DFT results

crystal & space group & system & theory & remark & result & lab value \\
\hline
HgMoO4 & I41/a & (112) surface & r2SCAN & - & surface energy 0.4 J m-2 & - \\
cubic Ba2SrSeO6 & Fm-3m, #225 & - & DD-r²SCANH with spin-orbit coupling & - & DD-r²SCANH direct–fundamental gap difference Eg,dir − Eg 0.00 eV & - \\
tetragonal lithium calcium hafnium fluoride (Li2CaHfF8) & I-4, #82 & (1 1 0) facet & r2SCAN & - & surface energy 0.7 J m-2 & - \\
Zr3Se3S & Cm & - & r²SCAN+rVV10 & - & V/N 22 Å³ per atom & - \\
ThCo2Ni3 & Cmmm & (100) surface & r2SCAN & - & surface energy 2.1 J m-2 & - \\
2H-gallium(III) arsenide & - & - & HSE06+D3 & - & V/N 22 Å³ per atom & GaAs (F-43m): volume 22.59 Å³/atom (diffraction) \\
orthorhombic CaAgAsO4 & Cmcm, #63 & - & DD-r²SCANH with spin-orbit coupling & - & DD-r²SCANH direct–fundamental gap difference Eg,dir − Eg 0.91 eV & - \\
orthorhombic yttrium zirconium nitride (Y3ZrN4) & Cmmm, #65 & - & r2SCAN & - & bulk modulus B 193 GPa & - \\
Sc6ReO12 & R-3 & - & r²SCAN+rVV10 & the magnetic order is undecided & largest site-resolved magnetic moment 0.44 μ_B; magnetisation μ0M 0.00 T; lowest energy among non-FM spin configurations, referenced to FM 0.0 meV per magnetic atom & - \\
monoclinic Ti2Si2O7 & C2/m, #12 & - & r2SCAN & - & largest site-resolved magnetic moment 0.69 μ_B; magnetisation μ0M 0.00 T; lowest energy among non-FM spin configurations, referenced to FM -2 meV per magnetic atom & - \\
Sc6Co2Al & Immm & - & r2SCAN & - & calculated density 3.91 g cm⁻³; E_compound − E_competing phases 13 meV atom⁻¹; cohesive energy per atom 4.38 eV atom⁻¹; density of states at the Fermi level 0.85 per eV per atom & - \\
theta-tantalum mononitride & - & C_i & r2SCAN & - & binding energy of a single interstitial C atom -6.03 eV; volume change on inserting one C atom 9.9 Å3; change in total magnetic moment of the cell on adding one C atom 0.00 μ_B & - \\
Zn3P2S8 & P-4n2 & - & r2SCAN & - & calculated density 3.06 g cm⁻³; E_compound − E_competing phases -4 meV atom⁻¹; cohesive energy per atom 3.24 eV atom⁻¹ & - \\
monoclinic intermetallic Zr2Fe3Ni4 & C2/m, #12 & (2 0 -1) facet & r2SCAN & - & surface energy 2.2 J m-2 & - \\
orthorhombic intermetallic Ca2Pd4Al3 & Cmce, #64 & - & r2SCAN & - & calculated density 6.01 g cm⁻³; E_compound − E_competing phases 10 meV atom⁻¹; cohesive energy per atom 4.32 eV atom⁻¹; density of states at the Fermi level 0.39 per eV per atom & - \\
triclinic NbSe2Cl2 & P-1, #2 & Sn_Nb & r²SCAN+rVV10, against HSE06's band edges & - & donor energy level below the bottom of the conduction band 1.36 eV; EA − EV 1.17 eV; trap depth of the deepest defect level, relative to the nearest band edge 0.71 eV & - \\
pre-perovskite PTO & - & - & r²SCAN+U & - & bulk modulus B 67 GPa & PbTiO3 (tetragonal perovskite, P4mm): bulk modulus 85.7 GPa (X-ray diffraction) \\
orthorhombic mercury indium selenide (HgIn2Se3) & Pmma, #51 & - & HSE06 & - & calculated VBM–CBM gap 1.2 eV & - \\
tetragonal yttrium zirconium antimonide (YZrSb) & I4/mmm, #139 & - & r²SCAN+rVV10 & - & E_f -1.0 eV atom⁻¹ & - \\
orthorhombic thallium copper tin sulfide (Tl2Cu2SnS4) & Fmm2, #42 & - & r²SCAN+rVV10 & - & magnetic moment per atom 0.0 μB/atom & - \\
tetragonal intermetallic Sc4Ni2Hg5 & I4/mmm, #139 & - & r2SCAN & - & magnetic moment per atom 0.0 μB/atom & - \\
triclinic MnZr7(P2O7)8 & P-1, #2 & - & PBE0 & - & V/N 14 Å³ per atom & - \\
tetragonal perovskite strontium stannate & - & - & r²SCAN (on a learned potential's structures, which DFT didn't relax again where its forces were small, with any size correction from that potential's own relaxations) & here with no correction for the supercell's size & diffusion barrier of interstitial copper along the most favourable path 1.404 eV & - \\
tetragonal intermetallic Fe3Ni4Ga & I4/mmm, #139 & - & r2SCAN & - & average formation energy E_f for a vacancy set 1.21 eV & - \\